Simulation summary

When rhombohedral Li₂Mn₃I₈ (space group R-3m, rhombohedral) is calculated with HSE06, the computed E_g is 3.69 eV.

When rhombohedral PbEr₂I₂ (space group R-3m, rhombohedral) is calculated with HSE06+D3 (remark: 4f levels left out), the computed E_g is 0.25 eV.

When tetragonal CaAu₂O₄ (space group I4₁/a, tetragonal) is calculated with HSE06, the computed E_g is 3.35 eV.

When monoclinic KBi(CO₃)₂ (space group C2/c, monoclinic) is calculated with HSE06, the computed E_g is 5.88 eV.

We ran r2SCAN+rVV10 on Ca2In (space group Pnma) and found that its computed E_g is 0.00 eV.

When Zn7Ni8CrO16 (space group C2/m) is calculated with HSE06, the computed E_g is 1.30 eV.

We ran HSE06 on cubic Y₃Al₃Cr₂O₁₂ (space group Ia-3d, cubic) and found that its computed E_g is 4.97 eV.

Experimentally, Cu2CdGeS4 (orthorhombic, Pmn21) has a band gap of 2.05 eV. When tetragonal Cu₂CdGeS₄ (copper cadmium germanium sulfide) (space group I-42m, tetragonal) is calculated with HSE06, the computed E_g is 1.60 eV.

When triclinic Y₁₆InRu₁₅O₄₈ (space group P-1, triclinic) is calculated with r2SCAN, the computed E_g is 0.29 eV.

When Y16Hf15MoO56 (space group R-3m) is calculated with HSE06, the computed E_g is 2.13 eV.

When monoclinic Bi₂₅VO₄₀ (space group C2, monoclinic) is calculated with r2SCAN, the computed E_g is 2.35 eV.

When tetragonal Au₂RhIn (space group P4/mmm, tetragonal) is calculated with r2SCAN, the computed E_g is 0.00 eV.

When orthorhombic HfP₂S₆ (space group Fdd2, orthorhombic) is calculated with r2SCAN, the computed E_g is 2.68 eV.

When monoclinic LiSbF₄ (lithium tetrafluoroantimonate(III)) (space group P2₁/c, monoclinic) is calculated with HSE06, the computed E_g is 6.43 eV.

When orthorhombic ZnBe₂Te₃ (space group Imm2, orthorhombic) is calculated with HSE06, the computed E_g is 2.63 eV.

Measurements on Cu2ZnSiS4 (β) find an optical gap of 3.2 eV (powder, approximate, edge from α/β mixture, diffuse reflectance). We ran DD-r2SCANH with spin-orbit coupling on Cu2ZnSiS4 (space group Pc) and found that its computed E_g is 3.25 eV.

We ran HSE06 on ZnAl2SnN4 (space group I-42m) and found that its computed E_g is 2.88 eV.

When LiAlO2 (space group P41212) is calculated with DD-r2SCANH, the computed E_g is 8.88 eV.

We ran HSE06 on rhombohedral Zr₆ON (space group R32, rhombohedral) and found that its computed E_g is 0.00 eV.

When hexagonal Er₃GeN₂ (space group P6₃/mmc, hexagonal) is calculated with HSE06 (remark: 4f levels left out), the computed E_g is 0.00 eV.

We ran HSE06 on Ca2AgGe2 (space group C2/m) and found that its computed E_g is 0.00 eV.

When In7Ga(AsF6)8 (space group R-3) is calculated with r2SCAN, the computed E_g is 3.87 eV.

Measurements on Mg2Ge (Fm-3m) find a band gap of 0.57 eV (0 K, indirect). When antifluorite dimagnesium germanide (start: HSE06) is calculated with GW (G0W0 from HSE06), the computed E_g is 0.82 eV.

When monoclinic Pb₂₄O₄₇(OH) (space group Pm, monoclinic) (nonmagnetic calculation) is calculated with r2SCAN, the computed E_g is 0.00 eV.

We ran HSE06 on SiAs2Se4 (space group R-3m) and found that its computed E_g is 0.49 eV.

We ran r2SCAN+rVV10 on orthorhombic Ce₂CoCuGe₄ (space group Amm2, orthorhombic) and found that its computed E_g is 0.00 eV.

When orthorhombic W₃MnB₄ (space group Pmm2, orthorhombic) is calculated with r2SCAN, the computed E_g is 0.00 eV.

When trigonal Sr₂Bi₂Te₅ (space group P-3m1, trigonal) is calculated with HSE06 (remark: without spin-orbit coupling), the computed E_g is 1.00 eV.

When RbPbAsO4 (space group P21/m) is calculated with r2SCAN, the computed E_g is 3.91 eV.

We ran DD-RSH-CAM with spin-orbit coupling on orthorhombic PbGeS₂ (space group Pmc2₁, orthorhombic) and found that its computed E_g is 1.07 eV.

When Ba2PbO4 (I4/mmm) is measured, the band gap is 1.7 eV (tetragonal, powder). We ran HSE06 on Ruddlesden-Popper barium orthoplumbate (space group I4/mmm, tetragonal) and found that its computed E_g is 2.45 eV.

When sulvanite Cu₃NbTe₄ (space group P-43m, cubic) is calculated with QSGW, the computed E_g is 1.75 eV.